phenacite-type lithium molybdate was studied in revPBE, where its static dielectric constant ε0 equals 5.8. Experiment gives Li2MoO4 (R-3) a static permittivity of 5.61 (rhombohedral R-3, ceramic, microwave frequency, cold sintered, 95.7% dense).
Within r²SCAN+D3, ytterbium hexaboride [Pm-3m] is found to have a lattice parameter a of 4.095 Å. Experimentally, it has a = 4.148 Å (CaB6 type, 300 K).
Within BLYP, Mg3Al2Si3O12 [Ia-3d] is found to have a highest Γ phonon frequency (with NAC) of 1007 cm-1.
β-magnesium silicide was studied in r²SCAN+D3, where its highest Γ phonon frequency (with NAC) equals 362 cm-1 and its long-wavelength LO phonon frequency ωLO equals 362 cm-1. Experiment gives it a zone-centre LO phonon of 350 cm⁻¹ (300 K, free-carrier Drude term subtracted, dispersive Fourier reflection spectroscopy).
L12 scandium trialuminide was studied in r²SCAN, where its isotropic modulus of rigidity equals 79.7 GPa, its orientation-averaged Young's modulus equals 186 GPa, its polycrystalline Poisson's ratio ν equals 0.170, its elastic constant C11 equals 198 GPa, its elastic constant C12 equals 42.4 GPa and its elastic constant C13 equals 42.4 GPa. Experimentally, ScAl3 (Pm-3m) has a shear modulus of 68.4 GPa (polycrystal, ultrasonic pulse echo), a Young's modulus of 166 GPa (295 K) and a Poisson's ratio of 0.22 (L1_2, 298 K).
β-K2SO4-type thallium selenate was studied in r²SCAN+rVV10, where its theoretical smallest valence-to-conduction band separation at the same k-point equals 3.68 eV.
Within optB86b-vdW, C15 TaCo2 [Fd-3m] is found to have an average volume per atom of 12.4 Å^3/atom. In the lab, it shows a volume of 12.59 Å³/atom (diffraction).
thenardite-type cadmium orthosilicate was studied in BLYP, Reuss's bound, as under hydrostatic pressure, where its bulk modulus B equals 90 GPa. Experimentally, Cd2SiO4 (Fddd) has a bulk modulus of 119.5 GPa (thenardite structure, high-pressure structure refinement).
Within r²SCAN-L, rock-salt hafnium nitride is found to have an average volume per atom of 11.7 Å^3/atom. Experiment gives it a volume of 11.53 Å³/atom (diffraction).
Within GGA-PBE, monoclinic nickel diphosphide is found to have a lattice parameter a of 6.520 Å, a unit-cell parameter b of 5.609 Å, a lattice parameter c of 5.627 Å and an angle between the a and c axes of 119.47 °. In experiments on it, a = 6.374, b = 5.616, c = 5.629 Å (single crystal, 100 K, single-crystal X-ray diffraction, on the paper's own axes).
L12 Pd3Lu was studied in RPBE, where its average volume per atom equals 17.6 Å^3/atom. Measurements on Pd3Lu (Pm-3m) find a volume of 16.35 Å³/atom (diffraction).
Within r²SCANh, 3R-CuLaO2 is found to have a highest Γ phonon frequency (with NAC) of 709 cm-1.
Mn5Si3-type pentatitanium trisilicide was studied in MS2, where its magnetic moment per atom equals 0.00 μB/atom.
Within PBE+D3, hexagonal holmium manganite [P63cm] is found to have a heat of formation of -2.74 eV atom⁻¹.
Within revTPSS, alpha-aluminum hydride is found to have a lattice parameter a of 4.345 Å and a lattice parameter c of 11.741 Å. In experiments on it, a = 4.449, c = 11.804 Å (α).
Within PBE0, L21-AlTiNi2 is found to have a μ_spin(Ni) of 0.23 Bohr magnetons.